Heusler VRu2Ga was studied in r2SCAN meta-GGA, where its lattice constant a equals 5.973 Å. Experiment gives it a = 5.989 Å.

Within r2SCAN meta-GGA, Pb substituting for Sr (10-fold site) in SrRuO3 in C2221 (1 in 8) is found to have a lattice constant a of 5.608 Å, a lattice constant b of 9.599 Å, a lattice constant c of 9.360 Å, a mean distance from the doped site to its 10 nearest neighbours of 2.744 Å and a change in volume per atom of 0.329 %.

Within r2SCAN meta-GGA, Sc8CuC4 in P-1, no. 2 is found to have a lattice constant a of 3.381 Å, a lattice constant b of 8.243 Å and a lattice constant c of 8.243 Å.

Within r2SCAN meta-GGA, a tin atom occupying a copper lattice site in orthorhombic SrCuO2 (1 of 8 replaced) is found to have a lattice constant a of 3.610 Å, a lattice constant b of 16.21 Å, a lattice constant c of 3.988 Å, a mean distance from the doped site to its 4 nearest neighbours of 2.114 Å and a change in volume per atom of 2.346 %.

Within r2SCAN meta-GGA, a chlorine atom occupying a carbon lattice site in Ti3CN2 in P21/m, no. 11 (1 of 4 replaced) is found to have a lattice constant a of 4.336 Å, a lattice constant b of 4.330 Å, a lattice constant c of 6.836 Å, a mean distance from the doped site to its 6 nearest neighbours of 2.380 Å and a change in volume per atom of 4.718 %.

Within r2SCAN meta-GGA, La2Ni2Sn in P4/mbm is found to have a lattice constant a of 7.581 Å, a lattice constant c of 3.907 Å, a density of 7.601 g/cm³, a mean distance to the nearest neighbour of 2.783 Å and a shortest distance between two atoms of 2.517 Å.

Within HSE06 hybrid DFT, RbLaS2 in R-3m, no. 166 is found to have a lattice constant a of 4.306 Å, a lattice constant c of 22.98 Å, a density of 3.895 g/cm³, a mean distance to the nearest neighbour of 3.033 Å and a shortest distance between two atoms of 2.913 Å. In experiments on it, a = 4.292, c = 22.89 Å (α-NaFeO2 type, X-ray diffraction).

Within r2SCAN+D3(BJ), AuNbS3 in P21/m, no. 11 is found to have a lattice constant a of 7.464 Å, a lattice constant b of 3.286 Å and a lattice constant c of 9.053 Å.

Within HSE06+D3, bismuthinite (Bi2S3) is found to have a lattice constant a of 11.42 Å, a lattice constant b of 3.965 Å, a lattice constant c of 11.08 Å, a density of 6.803 g/cm³, a mean distance to the nearest neighbour of 2.628 Å and a mean distance from S to its 3 nearest neighbours of 2.770 Å. Experiment gives it a = 11.322 Å (powder X-ray diffraction, on the paper's own axes) and a density of 6.5 g/cm³ (bismuthinite, natural mineral).

Within r2SCAN+rVV10, In substituting for Sn in NbSnS2Se2 in P-3m1 (1 in 4) is found to have a lattice constant a of 3.597 Å, a lattice constant c of 11.85 Å, a mean distance from the doped site to its 6 nearest neighbours of 2.583 Å and a change in volume per atom of -1.730 %.

Within r2SCAN meta-GGA, a zirconium atom occupying a scandium lattice site in RbScO2 in I-42d, no. 122 (1 of 8 replaced) is found to have a lattice constant a of 6.030 Å, a lattice constant c of 8.609 Å, a mean distance from the doped site to its 4 nearest neighbours of 1.975 Å and a change in volume per atom of 2.920 %.

Within DFT (PBEsol), Tl2MnGeCl6 in R-3, no. 148 (remark: not the ground state) is found to have a lattice constant a of 7.172 Å, a lattice constant c of 17.11 Å, a density of 4.896 g/cm³, a mean distance to the nearest neighbour of 2.629 Å and a shortest distance between two atoms of 2.472 Å.

Within r2SCAN meta-GGA, ordered In0.5Ga0.5As0.5Sb0.5 in Pmm2, no. 25 is found to have a lattice constant a of 4.311 Å, a lattice constant b of 4.334 Å and a lattice constant c of 18.44 Å.

Within r2SCAN meta-GGA, a mercury atom occupying a gallium lattice site in Hf2GaAs3 in P-4m2, no. 115 (1 of 8 replaced) is found to have a lattice constant a of 3.691 Å, a lattice constant c of 8.222 Å, a mean distance from the doped site to its 8 nearest neighbours of 2.846 Å and a change in volume per atom of 0.995 %.

Hf2TiCrC4 in C2/m, no. 12 was studied in DFT (PBEsol), where its lattice constant a equals 10.23 Å, its lattice constant b equals 3.137 Å, its lattice constant c equals 5.385 Å, its density equals 9.847 g/cm³, its mean distance to the nearest neighbour equals 2.161 Å and its β of the conventional cell equals 99.77 °.

Within HSE06 hybrid DFT, Ni substituting for In in K2NaInBr4 in P2/m (1 in 4) is found to have a lattice constant a of 7.914 Å, a lattice constant b of 4.526 Å, a lattice constant c of 8.035 Å, a mean distance from the doped site to its 6 nearest neighbours of 2.899 Å and a change in volume per atom of -3.827 %.

UO3 in Pm-3m, no. 221 was studied in DFT (PBEsol), where its lattice constant a equals 4.128 Å, its density equals 6.752 g/cm³, its mean distance to the nearest neighbour equals 2.064 Å and its mean distance from U to its 6 nearest neighbours equals 2.064 Å. Experiment gives UO3 (Pm-3m) a = 4.146 Å (diffraction) and a density of 6.7 g/cm³ (δ, cubic).

Within r2SCAN meta-GGA, a zinc atom occupying a platinum lattice site (5-fold site) in CaPt2GaSi in Cmme, no. 67 (1 of 12 replaced) (remark: doubtful: the cells may differ in a second way, such as a distortion that only some of them made, so their differences needn't come from the stated change) is found to have a lattice constant a of 5.702 Å, a lattice constant b of 6.223 Å and a lattice constant c of 10.11 Å.

A zinc atom occupying a manganese lattice site (next to 6 Fe and 6 Mn) in Mn2Fe5Co in P3m1, no. 156 (12.5% Zn doping) was studied in r2SCAN meta-GGA, where its lattice constant a equals 2.596 Å, its lattice constant c equals 17.23 Å and its change in volume per atom equals 25.87 %.

Within r2SCAN meta-GGA, ZrTiPd2Cu2Al2 in P-4m2 is found to have a lattice constant a of 4.369 Å and a lattice constant c of 6.299 Å.

La6SnBi in P4/mmm was studied in r2SCAN meta-GGA, where its lattice constant a equals 5.055 Å and its lattice constant c equals 10.12 Å.

A sulfur atom occupying a phosphorus lattice site in ordered Ga0.75Al0.25P0.25As0.75 in P3m1, no. 156 (1 of 4 replaced) was studied in r2SCAN meta-GGA, where its lattice constant a equals 3.985 Å, its lattice constant c equals 12.99 Å, its mean distance from the doped site to its 4 nearest neighbours equals 2.489 Å and its change in volume per atom equals 0.803 %.

Within r2SCAN meta-GGA, a hydrogen atom occupying an oxygen lattice site in B3 ZnO (12.5% H doping) is found to have a lattice constant a of 4.577 Å, a mean distance from the doped site to its 4 nearest neighbours of 2.019 Å and a change in volume per atom of 0.894 %.

A silicon atom occupying a phosphorus lattice site (6-fold site) in KP in P212121, no. 19 (1 of 16 replaced) was studied in HSE06 hybrid DFT, where its lattice constant a equals 6.041 Å, its lattice constant b equals 6.596 Å, its lattice constant c equals 11.42 Å, its mean distance from the doped site to its 2 nearest neighbours equals 2.303 Å and its change in volume per atom equals 0.769 %.

Within r2SCAN meta-GGA, Ga substituting for Ge in Cr3Ge in Pm-3n (25% Ga) is found to have a lattice constant a of 4.548 Å, a mean distance from the doped site to its 12 nearest neighbours of 2.545 Å and a change in volume per atom of 0.109 %.

Within r2SCAN meta-GGA, Sc substituting for Ta (next to 7 Mo and 1 W) in Ta6WMo5 in Immm (8.33% Sc) is found to have a lattice constant a of 4.559 Å, a lattice constant b of 6.447 Å, a lattice constant c of 13.69 Å, a mean distance from the doped site to its 8 nearest neighbours of 2.835 Å and a change in volume per atom of 0.652 %.

Within r2SCAN meta-GGA, ScZrN2 in P4/mmm, no. 123 is found to have a lattice constant a of 3.214 Å and a lattice constant c of 4.528 Å.

Within r2SCAN meta-GGA, Rb2OsF2Cl4 in C2/m, no. 12 is found to have a lattice constant a of 11.23 Å, a lattice constant b of 7.040 Å and a lattice constant c of 5.670 Å.

Hg7Se2Te5 in P1, no. 1 was studied in r2SCAN meta-GGA, where its lattice constant a equals 4.573 Å, its lattice constant b equals 7.921 Å and its lattice constant c equals 13.68 Å.

Substitutional molybdenum in face-centered cubic Au (1 of 27 replaced) was studied in r2SCAN meta-GGA, where its lattice constant a equals 4.126 Å, its mean distance from the doped site to its 12 nearest neighbours equals 2.902 Å and its change in volume per atom equals 0.177 %.

A tin atom occupying an antimony lattice site in CuSbF6 in Fm-3m, no. 225 (1 of 4 replaced) was studied in r2SCAN meta-GGA, where its lattice constant a equals 8.043 Å, its mean distance from the doped site to its 6 nearest neighbours equals 1.991 Å and its change in volume per atom equals -0.862 %.

Within DFT (PBEsol), an aluminum atom occupying an indium lattice site (site 1 of 2) in MnPt12In3 in P4/mmm, no. 123 (1 of 6 replaced) is found to have a lattice constant a of 3.956 Å, a lattice constant c of 15.74 Å, a mean distance from the doped site to its 12 nearest neighbours of 2.765 Å and a change in volume per atom of -1.036 %.